Computed values

With TPSS, we obtain for a freestanding sheet of ZrTe5 (+2.4% in-plane biaxial strain) (remark: doubtful) an electron work function of 4.57 eV.
With DFT-r2SCAN, we obtain for rock-salt ZrO (remark: doubtful) an average vF of 6.980 10⁵ m/s.
When ZnS (zinc blende, F-43m) is measured, the formation enthalpy is -203 kJ/mol, or -1.05 eV/atom (298 K). With DFT-PBEsol, we obtain for ZnS in P3m1 a ΔHf of -0.83 eV/atom.
Experimentally, AgInSe2 (chalcopyrite, I-42d) has a density of 5.81 g/cm³ (X-ray). Calculations on CuAu-ordered AgInSe2 in P-4m2 with DFT-PBEsol yield a lattice parameter a of 4.207 Å, a unit cell dimension c of 6.150 Å, a mass per unit volume of 5.806 g cm⁻³, a mean NN distance of 2.601 Å, a minimum first-shell coordination distance d_min of Se of 2.597 Å and a first-shell Se bond distance (max.) of 2.615 Å.
With RPBE, we obtain for gamma-MoC in P-6m2 (P = 6 GPa) a lowest optical phonon frequency at Γ (imaginary shown as negative) of 535.7 cm^-1.
With HSE06@PBE, we obtain for KLiNb2O6 in R3 (-2% equibiaxial strain in (0001)) a theoretical min. direct gap of 6.027 eV.
With DFT-r2SCAN, we obtain for SiSn in F-43m (remark: doubtful: it includes the strain energy of another functional's geometry) a total energy with respect to the Cm structure of 10.95 meV/atom.
With DFT-PBE, we obtain for Ba2Cu3As2O2 in I4/mmm (remark: doubtful) a N(E) within ~0.2 eV of EF of 0.475 states/eV per atom.
Calculations on MnCoPd in P3m1 with MACE-MPA-0 (machine-learned potential) yield an average volume per atom of 13.5 A^3/atom.
With DFT-PBE, we obtain for ordered Mg0.5Zn0.5O in P3m1 a ΔHf of -2.05 eV/atom.
When Rh5B4 (P63/mmc) at ambient pressure is measured, the volume is 10.72 Å³/atom (diffraction). With PET-OMat-S (machine-learned potential), we obtain for Rh5B4 in P63/mmc (P = 6 GPa) an average volume per atom of 10.7 A^3/atom.
Calculations on low cristobalite (SiO2) (under uniaxial strain of +1% in the [110] direction) with DFT-PBE yield a strain energy per atom of 0.128 meV/atom and a stress along the uniaxial loading direction (positive for tension) of 0.557 GPa.
Calculations on PtPdAuIn in Pmm2 (+1% equibiaxial strain in (001)) with SCAN yield a N(E) within ~0.2 eV of EF of 0.279 states/eV per atom and an average vF of 8.413 10⁵ m/s.
With DFT-PBEsol, we obtain for L1₂-ordered Pt3Ag (+1% equibiaxial strain in (110)) a lowest optical phonon frequency at Γ (imaginary shown as negative) of 120.4 cm^-1.
Measurements on MgF2 (P42/mnm) find a band gap of 12.4 eV (reflectance). With DFT (LDA), we obtain for PdF2-type MgF2 a theoretical band-gap energy of 6.34 eV.
With DFT-PBEsol, we obtain for LaRhSi3 in I4mm (strained +1.2% in shear between [100] and [001]) a mean NN distance of 2.516 Å, a minimum first-shell coordination distance d_min of Rh of 2.365 Å and a first-shell Rh bond distance (max.) of 2.372 Å.
Calculations on ordered Sn0.5Si0.5O2 in Cmmm (+2.4% biaxial strain parallel to (001), zero out-of-plane strain) with DFT (LDA) yield a strain energy per atom of 17.71 meV/atom and a mean in-plane normal stress in the tension-positive convention of 11.21 GPa.
With MACE-MPA-0 (machine-learned potential), we obtain for Fe2IrPd in P4/mmm (remark: not the ground state; without LO-TO splitting) a highest Γ-point phonon frequency of 231 cm^-1.
Calculations on ZrSSe in P-3m1 with r2SCAN+rVV10 yield an average volume per atom of 24.2 A^3/atom.
With SevenNet-0 (machine-learned potential), we obtain for Ti4Co7Ge6 in Im-3m a ΔHf of -0.58 eV/atom.
With rev-vdW-DF2, we obtain for CuGeO2 in P4/nmm an average volume per atom of 13.4 A^3/atom.
Experiment gives SiC (α, P63mc) a band gap of 2.9 eV (indirect, approximate). With GFN1-xTB (tight binding), we obtain for SiC in Pmma (remark: doubtful: it relaxed to a cell whose proportions differ from the given one's by over 8%) a theoretical band-gap energy of 0.00 eV.
With DFT-PBE, we obtain for ordered Ti0.5Hf0.5Si2 in F222 a ΔHf of -0.50 eV/atom.
Calculations on Y3ScCu4 in Im-3m (-3% equibiaxial strain in (001)) with DFT-PBE yield a N(E) within ~0.2 eV of EF of 0.635 states/eV per atom and a mean in-plane normal stress in the tension-positive convention of -3.619 GPa.
Calculations on RhIrO4 in Cmmm (P = 4 GPa) with DFT-PBEsol (remark: without LO-TO splitting) yield a highest Γ-point phonon frequency of 771 cm^-1.
Calculations on Ti2Nb3MoN6 in Cm with WC (remark: doubtful: it includes the strain energy of another functional's geometry) yield a ΔHf of -1.51 eV/atom.
Calculations on SiPBr in Ima2 with PET-MAD-S 1.6+D3(BJ) (machine-learned potential) (remark: doubtful: it relaxed to a cell whose proportions differ from the given one's by over 8%; without LO-TO splitting) yield a highest Γ-point phonon frequency of 625 cm^-1.
With DFT-r2SCAN, we obtain for GaAlPSb in P2221 an average volume per atom of 24.5 A^3/atom.
Calculations on Sm4Ni9Ge2Si3 in R-3m with DFT-PBE yield a ΔHf of -0.58 eV/atom.
Measurements on unstrained CdSe (P63mc) find a band gap of 1.73 eV (bulk). Calculations on wurtzite CdSe in P63mc (+1.6% equibiaxial strain in (11-20)) with PBE+D3(BJ) yield a theoretical min. direct gap of 0.471 eV.
With DFT-PBE, we obtain for Ni2Co3Al5 in P-6m2 a mass per unit volume of 5.355 g cm⁻³, a mean NN distance of 2.532 Å, a lattice parameter a of 2.686 Å, a unit cell dimension c of 21.29 Å and an average nearest-neighbor distance at the 12-coordinate Ni site of 2.580 Å.
Calculations on ordered Ge0.25Si0.75 in Imm2 (+1% equibiaxial strain in (010)) with GFN1-xTB (tight binding) yield a strain energy per atom of 2.398 meV/atom and a mean in-plane normal stress in the tension-positive convention of 1.675 GPa.